According to B3LYP, ordered Mg<sub>0.4375</sub>Hg<sub>0.5625</sub>O (C2/m) (spin-unpolarized) has an enthalpy of formation of -1.4 eV/atom.
At the r2SCAN+rVV10 level, the (0001) facet of Hf1 Si6 Te8 (R-3) shows an ionization potential (IP) of 4.7 eV.
At the the study of a defect (r2SCAN+rVV10, against HSE06's band edges, with one trapped carrier's self-interaction removed) level, K on Pb's site in beta-PbO (Pbcm) shows a defect formation energy E<sub>f</sub> (E<sub>F</sub> at midgap, most favorable chemical potentials) of 0.42 eV.
According to DFT-r2SCAN, the (0001) facet of O14 Pb1 Ti3 Y4 (R-3m) (remark: may be polar) has a surface formation energy of 1.3 J m⁻².
At the DFT-r2SCAN level, the (001) facet of In1 Ir1 Mg1 (Pmmm) shows a surface formation energy of 1.1 J m⁻².
At the r2SCAN+D4 level, joséite-B (Bi<sub>4</sub>Te<sub>2</sub>S) shows an atomic volume of 33 A^3/atom.
According to the study of adsorption in HSE06+D4 (starting from r2SCAN's structures), the (112) facet of O4 Pa1 Pr1 (I4<sub>1</sub>/amd) has an energy change on hydrogen adsorption using the HSE06 hybrid functional with Grimme's D4 dispersion of 0.407 eV.
According to DFT-r2SCAN, Ta2Ni3 (I4/mmm) has a density of 13.23 g cm⁻³, a decomposition energy ΔE<sub>d</sub> (compound minus competing phases) of 114 meV/atom, a cohesive energy per atom of 6.17 eV/atom and a density of states at the Fermi level of 0.84 per eV per atom.
At the r2SCAN+rVV10 level, As1 Se3 Tl1 (R3m) shows a magnetic moment of 0.0 μB per atom.
According to r2SCAN, Reuss's bound at 300 K, Ir1 Si1 Ti1 (Pnma) has a r2SCAN Reuss-averaged bulk modulus at room temperature of 216.1 GPa.
At the DFT-r2SCAN level, interstitial F (F<sub>i</sub>) in C11b tungsten silicide shows a single-atom fluorine binding energy in the host of -2.76 eV, a volume occupied by a single inserted F atom of 15.9 Å3 and a change in total cell magnetisation on addition of one fluorine atom of 0.00 μ_B.
At the DFT-r2SCAN level, Ni1 Zr63 (Im-3m) (spin-unpolarized) shows an enthalpy of formation of 0.1 eV/atom.
According to DFT-r2SCAN, O9 Ra3 Sc4 (R-3m) has an atomic volume of 15 A^3/atom.
At the DFT-r2SCAN level, B2 Fe1 Ir5 Mg2 (P4/mbm) shows a density of 14.09 g cm⁻³, a decomposition energy ΔE<sub>d</sub> (compound minus competing phases) of -53 meV/atom, a cohesive energy per atom of 6.09 eV/atom and a density of states at the Fermi level of 0.27 per eV per atom.
At the DFT-HSE06 level, ordered Mg<sub>0.2</sub>Hg<sub>0.8</sub>Te (I-4) shows a calculated minimum direct band gap of 0.63 eV.
According to an estimate of Ce³⁺'s light (PBEsol ΔSCF and a learned potential's force constants), Gd<sub>3</sub>Al<sub>5</sub>O<sub>12</sub> garnet has an estimated Stokes shift of the Ce³⁺ emission of 0.23 eV and an estimated PL linewidth of each Ce(III) doublet component at room temperature of 208 meV.
At the r2SCAN+rVV10 level, Ce1 In6 Zr1 (P4/mmm) shows a bulk modulus B<sub>0</sub> of 72 GPa.
According to the study of a defect (r2SCAN, against HSE06's band edges), interstitial F (F<sub>i</sub>) in epsilon-bismuth sesquioxide has a defect formation energy E<sub>f</sub> (E<sub>F</sub> at midgap, most favorable chemical potentials) of 0.26 eV and a F_i formation energy (E<sub>F</sub> at midgap, elemental F reference) of -2.93 eV.
At the DFT-PBEsol level, Co3Al2B2 (Cmmm) shows an enthalpy of formation of -0.5 eV/atom.
At the DFT-HSE06 level, Al1 Cu1 S5 Zn3 (P1) shows a calculated minimum direct band gap of 3.14 eV.
At the r2SCAN+U level, Ca1 O6 Pb1 Ti2 (Amm2) shows a G of 51 GPa and a modulus of elasticity of 129 GPa.
At the r2SCAN+rVV10 level, the (001) surface of Li2InAlTe4 (C2) shows a surface formation energy of 0.5 J m⁻².
At the r2SCAN+rVV10 level, B1 S5 Ta4 (C2/m) shows an atomic volume of 17 A^3/atom.
At the DFT-r2SCAN level, the (101) facet of Cu1 Sn1 Zr1 (Pnma) shows an electron work function of 4.4 eV.
According to DFT-r2SCAN, the (210) facet of Co1 Si1 Zr1 (Pnma) has an electron work function of 4.2 eV.
According to a learned potential, on slabs that it relaxed and DFT didn't, Ho3 O6 Sc1 (R-3) has a Wulff-averaged surface energy from slabs optimized by a machine learning interatomic potential without DFT relaxation of 1.49 J m⁻², a Wulff area fraction of the main facet family from slabs relaxed with a machine-learning potential but not with DFT of 22 %, a flatness of the Wulff polyhedron based on surface slabs relaxed only with a machine-learned force field of 1.07, an elongation of the Wulff construction from slabs optimized with a machine learning interatomic potential but not with DFT of 1 and a sphericity Ψ of the Wulff construction from slabs optimized with a machine-learned interatomic potential and not with DFT of 0.94.
At the r2SCANh level, Hg7 Mg8 S32 Sn1 Zn16 (P-42m) shows a calculated E<sub>g</sub> of 1.4 eV.
At the DFT-r2SCAN level, the (113) facet of Ge3 Mg1 Rh4 Sc2 (P-4m2) (remark: perhaps lowered by a distortion) shows a surface formation energy of 1.2 J m⁻².
According to HSE06+D3, As4 In2 Sn1 Zn1 (I-42m) has a magnetic moment of 0.0 μB per atom.
According to r2SCAN+rVV10, Er1 Ge2 Mn2 (I4/mmm) has an enthalpy of formation of -0.6 eV/atom.
At the r2SCAN+rVV10 level, K2SnTe5 (I4/mcm) shows an enthalpy of formation of -0.6 eV/atom.
At the the study of adsorption in HSE06+D4 (starting from r2SCAN's structures) level, the (103) surface of Ru2SiB2 (I4/mmm) shows an energy change on hydrogen adsorption using the HSE06 hybrid functional with Grimme's D4 dispersion of -0.81 eV.